First-principles data

## monoclinic Hf1 S4 Sn1 (space group C2/m, no. 12), two-dimensional (2D) nanosheet, 2 layers
vdW-DF-cx results
remark: doubtful: the gap is so narrow that the bands may be crossed or inverted
calculated smallest direct gap: 0.757 eV

## BaSr5GaBiO2 (space group P4/mmm)
DFT (PBE) results
formation energy: -1.4 eV/atom

## monoclinic Ge1 N2 O1 Si1 (space group P2₁, no. 4)
MACE-MPA-0 (machine-learned potential) results
volume: 13 Å³/atom

## rhombohedral Au1 Ir1 Sn2 Zr2(112̄0) (space group R3m, no. 160), 11.3 Å film
DFT (PBE) results
work function: 4.2 eV

## trigonal Hg3 Se5 Te1 Zn3 (space group P3m1, no. 156)
LAK results
remark: doubtful: it includes the strain energy of another functional's geometry
formation energy: -0.4 eV/atom

## rhombohedral As1 Ga1 In1 P1 (space group R3m, no. 160)
DFT (PBE) results
calculated smallest direct gap: 0.154 eV

## FeB-type LaSi(010), 7.9 Å film
DFT (PBEsol) results
surface energy: 1.0 J/m2

## monoclinic Mo1 Si8 W3 (space group P2/m, no. 10), Mn_{W} center (site 1 of 2), 1 in 6
MACE-MPA-0 (machine-learned potential) results
substitution energy: 0.5 eV

## orthorhombic Mo1 Se8 W3 (space group Pmm2, no. 25)
HSEsol results
remark: doubtful: the step to a band edge, which was taken from another method's bands, may not hold here
calculated widest gap near the Fermi level: 1.290 eV
calculated gap between filled and empty levels: 1.290 eV

## InAlSb2 (space group P3m1), neutral In-on-Sb antisite (next to 3 Al and 1 In), 36-atom cell, from the pure elements
DFT (PBEsol) results
formation energy: 1.7 eV

## cubic Li1 Pd2 Sn1 (space group Fm3̄m, no. 225)
PET-OMAD-S (machine-learned potential) results
volume: 15 Å³/atom
experiment: volume 15.36 Å³/atom (diffraction)

## monoclinic O3 Sn1 Zn1 (space group C2/m, no. 12)
PBEsol+D3 results
mean electron effective mass: 0.15 m_e